First-principles data

At the PBEsol level, CrMo2Os6Si3 (space group Immm) (on the lattice of CrMo2Fe6Si3) shows a DOS within ~0.4 eV of EF of 0.604 states/eV per atom, a spin polarization around the Fermi energy of 10.20 % and a maximum local spin moment of 1.437 μB. At the PBEsol level, FeO₂ (iron dioxide) (space group P4₂nm, #102) (under uniaxial strain of +1.6% in the [100] direction, other dimensions fixed) shows a max. Γ phonon freq. (computed cell) of 737.6 1/cm, a maximum local spin moment of 1.421 μB, an E_strain of 1.968 meV/atom and a σ (uniaxial, tension positive) of 4.528 GPa. At the r2SCAN level, MgHg3S2Se2 (space group R-3m) shows a cell volume per atom of 21.6 Å³ per atom. At the HSE06+D3 level, CuCN (copper(I) cyanide) (space group R3m, #160) shows a calculated band gap Eg of 4.18 eV. At the PBEsol level, Mg₂PbSiAs₄ (space group I4̄, #82) shows a bulk elastic modulus of 53 GPa. According to PET-MAD-S 1.6 (machine-learned potential), Tl₂ZrF₆ (thallium zirconium fluoride) (space group P3̄m1, #164) (pressure: 7.5 GPa) has a cell volume per atom of 14.8 Å³ per atom. According to PET-OMat-S (machine-learned potential), AgCuSn₂ intermetallic (space group P4/mmm, #123) has a cell volume per atom of 20.6 Å³ per atom. According to PBEsol, CdSe (cadmium selenide) (space group Fm3̄m, #225) (+2% isotropic strain within the (001) plane) has a DOS within ~0.2 eV of EF of 0.295 states/eV per atom, a Fermi velocity averaged over the Fermi surface of 4.092 10⁵ m/s, an E_strain of 6.874 meV/atom and a mean biaxial stress (tension positive) of 2.404 GPa. According to r2SCAN+D3(BJ)-ATM, Mg₄SiGeO₈ (space group I4̄, #82) has a cell volume per atom of 11.5 Å³ per atom. According to PET-OMAD-S (machine-learned potential), ordered InP₀.₆As₀.₄ (space group C2, #5) has an E_f of -0.20 eV/atom. At the r2SCAN+D3(BJ) level, SbP₃S₂Se₄ (space group Cm, #8) (remark: doubtful) shows a mean high-frequency relative permittivity of 14.81 and an isotropically averaged refractive index n(λ → ∞) of 3.848. According to r2SCAN, Cs₂TlCl₃ (cesium thallium chloride) (space group Immm, #71) (+0.75% isotropic strain within the (001) plane) has a minimum optical phonon frequency ω_min at the Γ point (imaginary modes negative) of -51.21 1/cm. In experiments on Ba5Nb4O15 (P-3m1), the band gap is 3.59 eV (powder, UV-vis diffuse reflectance). According to HSE06, Ba5Nb4O15 (space group P-3m1) has a calculated band gap Eg of 4.15 eV. At the TM level, LaAuZn intermetallic (space group P6̄m2, #187) shows a cell volume per atom of 22.5 Å³ per atom. When Mg0.25Zn0.75S (alloy, P63mc) is measured, the band gap is 3.95 eV (film, 300 K, optical transmission). According to evGW0@PBEsol, ordered Mg₀.₂₅Zn₀.₇₅S (space group P4̄3m, #215) has a calculated band gap Eg of 3.73 eV. At the PET-MAD-S 1.6 (machine-learned potential) level, MgBeC₄ (magnesium beryllium carbide) (space group Cmmm, #65) shows a minimum optical phonon frequency ω_min at the Γ point (imaginary modes negative) of -385.5 1/cm. At the PET-OMAD-S (machine-learned potential) level, Ca₄TeSeF₄ (space group Cmmm, #65) (remark: without LO-TO splitting) shows a maximum zone-center phonon frequency (no LO-TO splitting) of 360 1/cm. At the PET-MAD-S 1.6 (machine-learned potential) level, ordered Ga₀.₂₅Al₀.₇₅N (space group P4̄3m, #215) (-0.75% isotropic strain within the (001) plane) shows an E_strain of 1.032 meV/atom and a mean biaxial stress (tension positive) of -2.174 GPa. According to HSE06, BeCN₂ (space group I4̄m2, #119) (+1.5% isotropic strain within the (001) plane) has a calculated smallest valence-to-conduction band gap at the same k-point of 5.620 eV. At the MACE-MPA-0 (machine-learned potential) level, La₆Sc₂SO (space group Fm3̄m, #225) (remark: doubtful: the cell and its end members may not have kept one structure) shows a mixing enthalpy with respect to Pm3̄m La₃ScO and Pm3̄m La₃ScS of 2.429 meV/atom. At the HSE06 level, ScZrTaO₆ (scandium zirconium tantalum oxide) (space group P4₂nm, #102) shows a minimum optical phonon frequency ω_min at the Γ point (imaginary modes negative) of 68.31 1/cm. According to PBEsol, Sc₂Se₂O₆ClF (space group Pm, #6) has a bulk elastic modulus of 43 GPa. At the WC level, ErSF (space group P4/nmm, #129) (remark: not the ground state) shows a DOS within ~0.2 eV of EF of 5.535 states/eV per atom, a spin polarization around the Fermi energy of -98.09 % and a maximum local spin moment of 2.719 μB. According to vdW-DF-cx, potassium nitrate-III has a calculated smallest valence-to-conduction band gap at the same k-point of 2.784 eV.